With HSE06@PBE, we obtain for ordered ZnS<sub>0.8</sub>Se<sub>0.2</sub> [No. 8] a calculated band gap of 3.0 eV. Calculations on ScGe<sub>2</sub>InTe<sub>5</sub> [No. 156] with LDA (VWN) yield a calculated band gap of 0.0 eV. Calculations on cubic ZrO<sub>2</sub> [No. 225] with rSCAN yield a calculated band gap of 3.9 eV. Measurements on it find a band gap of 5.8 eV (cubic fluorite, indirect). With vdW-DF-C09, we obtain for RuCoNi [No. 12] ([010] axis strained uniaxially by +3%) a calculated band gap of 0.0 eV. Calculations on ordered WS<sub>1.25</sub>Se<sub>0.75</sub> [No. 8] (Cm site ordering, fraction of unlike pairs = 25%) with HSE06@PBE yield a calculated band gap of 1.3 eV. Calculations on VWS3Se [P3m1] with rev-vdW-DF2 yield a calculated band gap of 0.0 eV. With HSE06@PBE, we obtain for GaTaO4 [P3121] a calculated band gap of 6.4 eV. As measured, GaTaO4 (P2/c) has a band gap of 4.61 eV (powder, diffuse reflectance). Calculations on CaGeF<sub>4</sub> [No. 129] with PBE+D3(BJ) yield a calculated band gap of 4.2 eV. Calculations on Pd<sub>2</sub>Zn [No. 63] (under an applied pressure of 8 GPa) with GGA-PBE yield a calculated band gap of 0.0 eV. With vdW-DF, we obtain for TaZrSe4 [P-3m1] (on the lattice of TaMoSe4) a calculated band gap of 0.0 eV. Calculations on CrTiCO [No. 8] with PW91 yield a calculated band gap of 0.0 eV. With r²SCAN, we obtain for Ga<sub>2</sub>S<sub>3</sub> [No. 167] a calculated band gap of 0.8 eV. Measurements on Ga2S3 (α) find an optical gap of 3.42 eV (77 K). With HSE06@PBE, we obtain for PbGe<sub>3</sub>S<sub>4</sub> [No. 6] (in the PbGe<sub>3</sub>Se<sub>4</sub> lattice) a calculated band gap of 1.9 eV. Calculations on ordered MgGe<sub>0.5</sub>Si<sub>0.5</sub>N<sub>2</sub> [No. 7] ([100] axis strained uniaxially by +1%) with HSE06@PBE yield a calculated band gap of 4.9 eV. With HSE, we obtain for Cs<sub>2</sub>Al<sub>2</sub>SO<sub>3</sub> [No. 166] a calculated band gap of 4.7 eV. Calculations on delafossite InAgO2 [R-3m] (on the lattice of LuAgO2) with GGA-PBEsol yield a calculated band gap of 0.2 eV. Measurements on unstrained InAgO2 (α, delafossite, R-3m) find a band gap of 1.9 eV. With rVV10, we obtain for ordered Sn<sub>0.5</sub>Ge<sub>0.5</sub>Bi<sub>2</sub>Te<sub>4</sub> [No. 12] a calculated band gap of 0.4 eV. Calculations on Y2Hf2O5Se2 [I4/mmm] (at 4 GPa) with GGA-PBEsol yield a calculated band gap of 1.9 eV. Calculations on ZnIn2O4 [Pnma] with r²SCAN yield a calculated band gap of 1.2 eV. Calculations on Mg2SnGeN4 [Pc] (+2% biaxial strain in the (001) plane) with mBJ yield a calculated band gap of 3.0 eV. With r²SCAN, we obtain for Si5C3 [Pm] (+2% uniaxial strain along [100], other dimensions held) a calculated band gap of 0.0 eV. Calculations on a sheet of In2SeS with GGA-PBE yield a calculated band gap of 1.6 eV. Calculations on ordered TiSi<sub>0.5</sub>Ge<sub>0.5</sub> [No. 12] (under biaxial strain of +2% in the (001) plane, other dimensions fixed) with GGA-PBE yield a calculated band gap of 0.0 eV. With HSE, we obtain for Na2CuBr3 [P-3m1] (on the lattice of Ag2CuBr3) a calculated band gap of 3.5 eV.